1. VTa$_{2}$O$_{6}$ in Pbcn: r²SCAN volume 11.5 A^3/atom; vs measured: VTa2O6 (P42/mnm): volume 11.05 Å³/atom (diffraction)
2. TiMnCaN$_{3}$ in C2/m: r²SCAN+rVV10 volume 11.4 A^3/atom
3. TiSrC in C2/m: r²SCAN volume 28.0 A^3/atom
4. LiBiS2 in Pnma: r²SCAN+rVV10 volume 23.2 A^3/atom
5. palladium disulfide in C2/m, non-spin-polarized: r²SCAN+rVV10 volume 18.4 A^3/atom; vs measured: PdS2 (Pbca): volume 18.99 Å³/atom (diffraction)
6. Ga$_{4}$MgO$_{2}$ in C2/m, non-spin-polarized: r²SCAN volume 15.6 A^3/atom
7. ZrNbTe5 in Cmcm, no spin: r²SCAN+rVV10 volume 30.4 A^3/atom
8. Ga$_{5}$Ti$_{3}$Ba in C2/m: r²SCAN volume 20.0 A^3/atom
9. Co2IrSn in P3m1: r²SCAN volume 15.2 A^3/atom
10. GeRu$_{2}$O$_{5}$ in P-1, non-spin-polarized: r²SCAN volume 11.1 A^3/atom
11. rubidium metaphosphate in R3m, non-spin-polarized: r²SCAN volume 18.5 A^3/atom; vs measured: RbPO3 (P21/c): volume 16.50 Å³/atom (diffraction)
12. Ca2Bi2(PO4)3Cl in P1: r²SCAN volume 14.5 A^3/atom
13. W$_{4}$Ge$_{3}$ in P2$_{1}$/m: r²SCAN volume 19.4 A^3/atom
14. Ga$_{5}$ScAs in Cm: r²SCAN volume 19.9 A^3/atom
15. RuLaF$_{7}$ in P2/c: r²SCAN+rVV10 volume 12.3 A^3/atom
16. Pd$_{2}$CuF$_{6}$ in P2$_{1}$/c: r²SCAN volume 13.1 A^3/atom